Calculated properties

WC gives nickel (Ni) in Im-3m, No. 229 a total magnetic moment per atom of 0.57 μ_B/atom. Experiment gives Ni (bcc, Im-3m) a saturation moment per atom of 0.52 μB (film under 3.5 nm thick on GaAs(001)). PBE+D3(BJ) predicts that antimony telluride (Sb2Te3) in R-3m, No. 166 ((0001) in-plane biaxial strain of +2%) has a mean atomic volume of 32.0 A^3/atom. In experiments on unstrained Sb2Te3 (R-3m), the volume is 31.24 Å³/atom (diffraction). WC gives ZrTaC in P3m1 a mean atomic volume of 15.0 A^3/atom. GW (G0W0 from PBE) gives Mg2RbAsSe in I-4m2, No. 119 ((001) in-plane biaxial strain of -1.5%) a calculated smallest direct gap of 1.709 eV. DFT (PBEsol) gives Ni6FeMn in P4/mmm, No. 123 ((110) in-plane biaxial strain of +2.4%) a D(E) averaged from about 0.2 eV below to about 0.2 eV above EF of 0.756 states/eV per atom, a spin polarization near the Fermi level of -38.28 %, a max. atomic spin moment ms of 3.276 μ_B, a strain energy of 15.88 meV atom⁻¹ and an average in-plane stress (σxx + σyy)/2 (tensile > 0) of 9.572 GPa. r2SCAN meta-GGA gives Hg2CuZr in F-43m, No. 216 ((001) in-plane biaxial strain of +1%) a mean atomic volume of 18.8 A^3/atom. When unstrained Hg2CuZr (F-43m) is measured, the volume is 21.07 Å³/atom (diffraction). r2SCAN+D4 gives PbFCl-type bismuth oxybromide (+0.75% [100] uniaxial strain) a conduction-band effective mass of 0.36 m0. PET-MAD-S 1.6 (machine-learned potential) predicts that SnSi3Ge4 in P-4m2, No. 115 (+0.8% [001] uniaxial strain) (remark: without LO-TO splitting) has a highest optical phonon frequency at Γ of 397 cm^-1. DFT (PBE) predicts that Tl2Ru in I4_1/amd, No. 141 has a D_calc of 11.13 g/cm³, an avg. NN distance rNN of 2.693 Å, a cell length a of 5.378 Å, a cell parameter along the c axis of 10.52 Å and a ⟨dNN⟩ (Tl site, 10-fold coordination) of 3.414 Å. PET-OMat-S (machine-learned potential) predicts that GaAl2P3 in Cm, No. 8 has an energy per atom referenced to the Imm2 atomic arrangement of -0.331 meV atom⁻¹. PBE+U predicts that BeCoCrO4 in Pnma has a ΔHf of -2.23 eV atom⁻¹. DFT (PBEsol) predicts that SrAlSn in P63/mmc has a D(E) averaged from about 0.4 eV below to about 0.4 eV above EF of 0.212 states/eV per atom, a Hill-averaged shear modulus GH of 32.00 GPa, an isotropic Young's modulus in the Voigt–Reuss–Hill (VRH) scheme of 76.92 GPa, an elastic stiffness c11 of 100.2 GPa, an elastic stiffness c12 of 29.95 GPa and an elastic stiffness c13 of 25.36 GPa. DFT (PBE) predicts that W in Im-3m has a D_calc of 18.91 g/cm³, an avg. NN distance rNN of 2.757 Å, a cell length a of 3.184 Å and a ⟨dNN⟩ (W site, 8-fold coordination) of 2.757 Å. In experiments on it, the density is 19.3 g/cm³ (bcc, wire) and a = 3.2 Å (bcc, 298 K). PET-OMat-S (machine-learned potential) gives WNb2Ta2C5 in Imm2, No. 44 a ΔHf of -0.41 eV atom⁻¹. r2SCAN+D3(BJ) predicts that Al5PAs4 in R3m, No. 160 (remark: doubtful: it includes the strain energy of another functional's geometry) has a ΔHf of -0.62 eV atom⁻¹. RPBE predicts that VZrC2 in C2/m, No. 12 (-0.8% [100] uniaxial strain) has a D(E) averaged from about 0.2 eV below to about 0.2 eV above EF of 0.451 states/eV per atom. DFT (PBEsol) gives ZnHgCdTe3 in P3m1, No. 156 an elastic stiffness c33 of 78.28 GPa, an elastic stiffness c44 of 14.59 GPa, a Poisson's ratio νH in the Hill approximation of 0.334, a longitudinal sound velocity vl (polycrystalline) of 3.171 km s⁻¹, an aggregate shear-wave velocity VS of 1.582 km s⁻¹ and a Debye temperature (elastic) of 166.5 K. DFT (PBE) predicts that RuTi in Pm-3m, No. 221 (same cell size and shape as ZrRu) has an elastic stiffness c44 of 42.88 GPa, a direction-averaged ωp of 3.674 eV, a product of resistivity and electron mean free path, averaged over directions of 21.34 10⁻¹⁶ Ω m², a Poisson's ratio νH in the Hill approximation of 0.218, a longitudinal sound velocity vl (polycrystalline) of 4.864 km s⁻¹ and an aggregate shear-wave velocity VS of 2.919 km s⁻¹. PET-OMAD-S+D3(BJ) (machine-learned potential) predicts that GeSiO4 in P21/c (+2% uniaxial strain along [001]) has a strain energy of 3.351 meV atom⁻¹ and a tension-positive uniaxial stress of 6.391 GPa. HSE06 hybrid DFT predicts that PTaO4 in Cmmm, No. 65 (+1% [010] uniaxial strain) has a calculated Eg of 0.00 eV. PET-OMAD-S (machine-learned potential) predicts that Zn7CdS6Te2 in P3m1, No. 156 ((11-20) in-plane biaxial strain of +0.5%) has a mean atomic volume of 22.1 A^3/atom. r2SCAN meta-GGA gives PtCoFe2 in Amm2, No. 38 (+1.5% [001] uniaxial strain) a D(E) averaged from about 0.4 eV below to about 0.4 eV above EF of 0.747 states/eV per atom, a spin polarization near the Fermi level of -66.58 % and a max. atomic spin moment ms of 3.186 μ_B. DFT (PBEsol) predicts that MnNaAs in P4/nmm, No. 129 ((110) in-plane biaxial strain of -2.4%) has a max. atomic spin moment ms of 3.258 μ_B, a strain energy of 7.183 meV atom⁻¹ and an average in-plane stress (σxx + σyy)/2 (tensile > 0) of -2.584 GPa. Experimentally, unstrained MnNaAs (PbFCl type, P4/nmm) has an ordered moment of 4.01 μB (for Mn, extrapolated to 0 K). DFT (PBEsol) predicts that delta-tungsten mononitride ((0001) in-plane biaxial strain of +3%) has a D(E) averaged from about 0.2 eV below to about 0.2 eV above EF of 0.502 states/eV per atom, a mean Fermi velocity ⟨vF⟩ of 6.981 10⁵ m/s, a strain energy of 34.99 meV atom⁻¹ and an average in-plane stress (σxx + σyy)/2 (tensile > 0) of 18.43 GPa.